rock-salt niobium monocarbide by PBEsol -> bulk elastic modulus 322 GPa [measured: bulk modulus 300 GPa (ultrasonic)]
γ-copper iodide by LDA -> calculated bandgap 1.61 eV [measured: band gap 3.12 eV]
W4SeS7 (space group Cm) by PBE+D3(BJ) -> shortest W–neighbor distance in the first coordination shell 2.401 Å, longest W–neighbour distance in the first coordination sphere 2.529 Å
In3Al2P5 (space group Imm2) by r2SCAN (remark: doubtful) -> average electron effective mass 0.35 m0